Simulation summary

Formula; Symmetry; System; experiment; Functional; Remark; Result
Ge3Se2S4; No. 2; -; -; LDA; doubtful: it includes the strain energy of another functional's geometry; formation energy -0.29 eV per atom
CrWO6; No. 38; -; -; rev-vdW-DF2; -; orientationally averaged effective hole mass (harmonic average) 1.552 mₑ
TiZr2Sr3O9; No. 65; -; -; PBEsol; -; "crystallographic density D_x 5.284 g/cc; mean nearest-neighbour (NN) spacing 2.118 Å; lattice constant a 5.727 Å; lattice parameter b 17.28 Å; unit-cell parameter c 4.047 Å; Sr-site bond distance averaged over the first neighbor shell 2.693 Å"
AlN; No. 194; -; AlN (F-43m): smallest direct gap = 5.93 eV (film, spectroscopic ellipsometry); GW (G0W0 from PBE); -; theoretical direct gap E_g,dir 3.966 eV
galena (PbS); -; +1.5% equibiaxial strain in (001), other strain components zero; -; optB86b-vdW; -; min. optical phonon freq. at Γ (imag. as negative) 35.23 cm^-1
Ru2CaSrO6; No. 121; -; -; PBE; -; "lattice constant a 5.495 Å; unit-cell parameter c 8.002 Å; crystallographic density D_x 5.854 g/cc; mean nearest-neighbour (NN) spacing 2.097 Å; smallest first-neighbour distance of ruthenium 1.999 Å; largest Ru–ligand distance in the first coordination shell 2.001 Å"
ordered Si1.5Ge0.5C; No. 119; -; -; PBEsol; -; average DOS within approximately ±0.2 eV of the Fermi level 0.200 states/eV per atom
La2Be3P4; No. 187; -; -; PBEsol; -; "lattice constant a 7.374 Å; unit-cell parameter c 4.160 Å; crystallographic density D_x 3.635 g/cc; mean nearest-neighbour (NN) spacing 2.290 Å"
SnSi2O6; No. 21; -; -; PBEsol; -; atomic volume 16.2 Å³ per atom
RuNi2Si6; P-3m1; +2.4% biaxial strain in the (0001) plane, other dimensions held; -; PBEsol; -; "average DOS within approximately ±0.2 eV of the Fermi level 0.280 states/eV per atom; average in-plane stress (tensile positive) 7.911 GPa"
InI; No. 63; -; -; PBEsol; -; min. optical phonon freq. at Γ (imag. as negative) 23.57 cm^-1
Au5Rb; No. 191; [1-100]–[11-20] shear strain: +5.4%; -; r2SCAN; -; "mean nearest-neighbour (NN) spacing 2.872 Å; smallest first-neighbour distance of gold 2.777 Å; largest Au–ligand distance in the first coordination shell 2.991 Å"
KNbO3; Pm-3m; -0.75% biaxial strain in the (110) plane; -; PBEsol; -; "E(ε) − E(0) 1.583 meV/atom; average in-plane stress (tensile positive) -2.902 GPa"
ordered Ta0.5Nb0.5C; No. 25; -; -; PBE; doubtful: it includes the strain energy of another functional's geometry; energy relative to the P-6m2 ordering 0.145 meV/atom
LiPrTl2; R-3m; -3.6% biaxial strain in the (10-10) plane, other dimensions held; -; PBE; -; "mean nearest-neighbour (NN) spacing 3.111 Å; smallest first-neighbour distance of lithium 3.094 Å; largest Li–ligand distance in the first coordination shell 3.298 Å"
ordered GaSb0.75As0.25; No. 215; -; -; PET-MAD-S 1.6 (machine-learned potential); -; formation energy -0.27 eV per atom